Calculated properties

PBE gives wurtzite GaN (space group P63mc, #186) (under uniaxial strain of +1% in the [11-20] direction) a volume of 11.8 Å³ per atom. In experiments on unstrained GaN (P63mc), the volume is 11.52 Å³/atom (diffraction).
PET-OMat-S (machine-learned potential) gives Pt2Co2GeSi3 (space group Pm) a volume of 13.8 Å³ per atom.
PBEsol gives LiC (space group Fm-3m, #225) a volume of 9.3 Å³ per atom. When LiC (Immm) is measured, the volume is 11.99 Å³/atom (diffraction).
r2SCAN+SOC predicts that TlCl (space group Fm-3m, #225) has a volume of 33.1 Å³ per atom. In experiments on TlCl (Pm-3m), the volume is 29.68 Å³/atom (diffraction).